Within r2SCAN+rVV10, trigonal S8 Se2 Sn4 Zr1 (#156) (+1.5% (0001) biaxial strain) is found to have a conduction-band effective mass of 0.60 m_0.
cubic Ca1 La1 O6 Ti2 (#225) (under 6 GPa) was studied in PBE+U+SOC, where its atomic volume equals 11.8 Å^3/atom.
zinc-blende CdS (F-43m) (+2% biaxial strain in the (001) plane) was studied in Stillinger-Weber (force field), where its E_strained − E_unstrained equals 7.103 meV atom⁻¹ and its mean in-plane stress (negative in compression) equals 2.230 GPa.
Within PET-OMat-S (machine-learned potential), monoclinic C5 N1 Ti6 (#12) is found to have an atomic volume of 10.1 Å^3/atom.
Within DFT-PBEsol, tetragonal Co1 Fe7 Ni6 (#123) is found to have a density of states within about 0.4 eV of the Fermi energy of 0.961 states/eV per atom, a spin polarisation in the vicinity of the Fermi level of -18.52 % and a max. atomic spin moment ms of 2.502 μ_B.
monoclinic Co2 Ni1 Pt1 Si4 (#6) (under 6 GPa) was studied in DFT-PBE, where its atomic volume equals 12.4 Å^3/atom.
trigonal Au3 Cs1 O2 (#164) (-0.75% (10-10) biaxial strain) was studied in HSE06@PBE, where its theoretical energy gap equals 2.83 eV.
Within DFT-PBEsol, tetragonal lutetium tantalate (#115) is found to have a min. optical phonon freq. at Γ (imag. as negative) of -144.8 cm-1, a relative permittivity εr (electronic contribution, averaged over directions) of 5.831, a mean long-wavelength refractive index of 2.415 and an optical anisotropy Δn (ne − no) of -0.279. Experiment gives LuTaO4 (M'-type fergusonite, P2/a, P2/c) an electronic permittivity of 4.18 (ceramic, 300 K, infrared reflectivity fit).
Within DFT-r2SCAN, rhombohedral B1 In1 Sb2 (#160) (under 2 GPa) is found to have an average vF of 8.000 10⁵ m/s.
hexagonal Ir3 La1 Si2 (#191) (under 7.5 GPa) was studied in DFT (LDA), where its density of states within about 0.2 eV of the Fermi energy equals 0.240 states/eV per atom.
A two-dimensional (2D) nanosheet of Hf2 S3 Se1 (uniaxially strained in-plane by +3%, normal to a shortest lattice vector) was studied in RPBE, where its E_strained − E_unstrained equals 7.500 meV atom⁻¹ and its uniaxial membrane stress (negative in compression) equals 2.043 N/m.
tetragonal aluminum tantalate (#115) was studied in DFT (LDA), where its atomic volume equals 9.5 Å^3/atom. Measurements on AlTaO4 (C2/m) find a volume of 11.73 Å³/atom (diffraction).
monoclinic Nb1 O2 S2 Ta1 (#8) (+0.8% (100) biaxial strain) was studied in PBE+D3(BJ), where its density of states within about 0.2 eV of the Fermi energy equals 0.428 states/eV per atom, its E_strained − E_unstrained equals 2.154 meV atom⁻¹ and its mean in-plane stress (negative in compression) equals 2.858 GPa.
Within DFT-PBE, tetragonal Cu2 O1 Se1 (#115) (strained +4.5% in shear between [100] and [001]) is found to have a density of states within about 0.2 eV of the Fermi energy of 0.442 states/eV per atom, an average vF of 4.591 10⁵ m/s, an E_strained − E_unstrained of 0.238 meV atom⁻¹ and a tangential stress of 0.123 GPa.
Within DFT-PBEsol, tetragonal Ag2 Cu4 Ni1 (#107) (-4.5% (001) biaxial strain) (remark: doubtful) is found to have a lattice strain perpendicular to the (001) planes of 8.581 %.
tetragonal O3 Sn2 Zn1 (#129) (under 1 GPa) was studied in r2SCAN+D3(BJ), where its atomic volume equals 16.4 Å^3/atom.
rhombohedral Cd1 Mg1 S1 Se1 (#160) (-2.4% axial strain in the [0001] direction) was studied in DFT-PBEsol, where its E_strained − E_unstrained equals 2.922 meV atom⁻¹ and its tension-positive uniaxial stress equals -1.446 GPa.
simple cubic antimony was studied in DFT-PBE, where its atomic volume equals 30.0 Å^3/atom. In experiments on Sb (Pm-3m), the volume is 31.55 Å³/atom (diffraction).
orthorhombic Co1 Fe1 Ni1 Pt1 (#47) (+2% (001) biaxial strain) was studied in DFT-PBE, where its atomic volume equals 12.7 Å^3/atom.
Within DFT-PBE, a two-dimensional (2D) nanosheet of Pt1 S4 Sn1 (biaxially strained in plane by +2%) is found to have a theoretical direct band gap of 1.702 eV.
normal spinel Mg2SnO4 (Fd-3m) was studied in MACE-MPA-0 (machine-learned potential), where its shear modulus (VRH average) equals 67.78 GPa, its E_VRH equals 176.4 GPa, its C11 equals 204.3 GPa, its C12 equals 119.6 GPa, its C44 equals 92.94 GPa and its Poisson's ratio (Voigt–Reuss–Hill average) equals 0.301.
γ-tellurium dioxide (+1.5% (001) biaxial strain) was studied in MACE-MPA-0 (machine-learned potential), where its atomic volume equals 17.3 Å^3/atom. Experiment gives unstrained TeO2 (P212121) a volume of 15.23 Å³/atom (diffraction).
hexagonal Re1 S2 Se2 V1 (#187) was studied in r2SCAN+rVV10 (remark: doubtful: it includes the strain energy of another functional's geometry), where its ΔEf equals -0.62 eV per atom.
Ga2PAs (Pmn21) (-1% biaxial strain in the (001) plane) was studied in GFN1-xTB (tight binding), where its E_strained − E_unstrained equals 1.395 meV atom⁻¹ and its mean in-plane stress (negative in compression) equals -0.982 GPa.